Calculated properties

1. Ca1 La5 N21 O1 Si12 [P1]: an estimate of Ce³⁺'s light (r²SCAN+U ΔSCF and a learned potential's force constants) estimated Ce³⁺ Stokes shift 0.39 eV, estimated spectral width of each of the two luminescence bands of trivalent cerium at 300 K 266 meV
2. B2 La1 O6 Y1 [Pmn21]: an estimate of Ce³⁺'s light (PBEsol ΔSCF and a learned potential's force constants) estimated Ce³⁺ Stokes shift 0.21 eV, estimated spectral width of each of the two luminescence bands of trivalent cerium at 300 K 186 meV